First-principles data

r²SCAN predicts that Sr3SbAs in R-3, No. 148 has a V/N of 41 Å3/atom.
r²SCAN predicts that Pd4InPbBi2 in Cm, No. 8 has a V/N of 21 Å3/atom.
GGA-PBE predicts that LiCuHfSe3 in Cmc21, No. 36 has a V/N of 22 Å3/atom.
r²SCAN gives NaNbN2 in R-3m, No. 166 a V/N of 12 Å3/atom.
r2SCAN+rVV10 predicts that PbNbNBr4 in C2 has a V/N of 27 Å3/atom.
r²SCAN predicts that KMg2In4 in P4/mmm, No. 123 has a V/N of 30 Å3/atom.
HSE gives AcCd3N3 in P63/mmc, No. 194 a V/N of 17 Å3/atom.
HSE06+D3 gives Hg2HfCl6 in P-1, No. 2 a V/N of 26 Å3/atom.
r2SCAN+rVV10 predicts that Al3BC3 in P63/mmc has a V/N of 11 Å3/atom.
r²SCAN gives LiNdHoIn in F-43m, No. 216 a V/N of 27 Å3/atom.
GGA-PBEsol gives Cs2LiTlF6 in Fm-3m, No. 225 a V/N of 17 Å3/atom.
optB86b-vdW predicts that Tl3In2Cl7 in R3, No. 146 has a V/N of 34 Å3/atom.
GGA-PBEsol predicts that rhodium monotelluride in P63/mmc, No. 194 has a V/N of 19 Å3/atom. As measured, it has a volume of 19.51 Å³/atom (diffraction).
r²SCAN gives Na2Ga3N3 in P3m1, No. 156 a V/N of 15 Å3/atom.
r2SCAN+rVV10 gives Cs2SnGeBr6 in Amm2, No. 38 a V/N of 37 Å3/atom.
r²SCAN gives K4ZrSe4 in P-43m, No. 215 a V/N of 34 Å3/atom.
r²SCAN predicts that double perovskite La2MgHfO6 has a V/N of 13 Å3/atom.
r²SCAN gives Sc3Zr2Si3 in P63/mcm a V/N of 20 Å3/atom.
vdW-DF-cx gives LiRhH in P4/mmm, No. 123 a V/N of 9 Å3/atom.
r2SCAN+rVV10 predicts that Sr5Sn3 in I4/mcm has a V/N of 37 Å3/atom. When it is measured, the volume is 36.60 Å³/atom (diffraction).
r²SCAN gives AgPbMgF7 in Pnma, No. 62 a V/N of 16 Å3/atom.
r2SCAN+rVV10 predicts that Sr3Ru(CN)4 in P-1 has a V/N of 17 Å3/atom.
r2SCAN+rVV10 predicts that Mg2HgTe3 in Imm2, No. 44 has a V/N of 34 Å3/atom.
r2SCAN+rVV10 gives AgScSe2 in R-3m, No. 166 a V/N of 22 Å3/atom.
HSE predicts that chalcopyrite silver indium telluride has a V/N of 34 Å3/atom. In the lab, AgInTe2 (I-42d) shows a volume of 33.02 Å³/atom (diffraction).
GGA-PBEsol gives Sr2Hg2I in P63/mmc, No. 194 a V/N of 35 Å3/atom.
r²SCAN predicts that TbH3 in Fm-3m has a V/N of 9 Å3/atom.
HSE predicts that copper germanium sulfide in C2221, No. 20 (spin-paired calculation) has a V/N of 19 Å3/atom.
r²SCAN gives TiNb2ON4 in Cmcm, No. 63 a V/N of 12 Å3/atom.
GGA-PBEsol predicts that KNb2O5 in I41/amd, No. 141 has a V/N of 12 Å3/atom.
r²SCAN gives LaZnSi in P-6m2, No. 187 a V/N of 23 Å3/atom.
HSE gives Sr2GaSbO6 in R-3, No. 148 a V/N of 12 Å3/atom.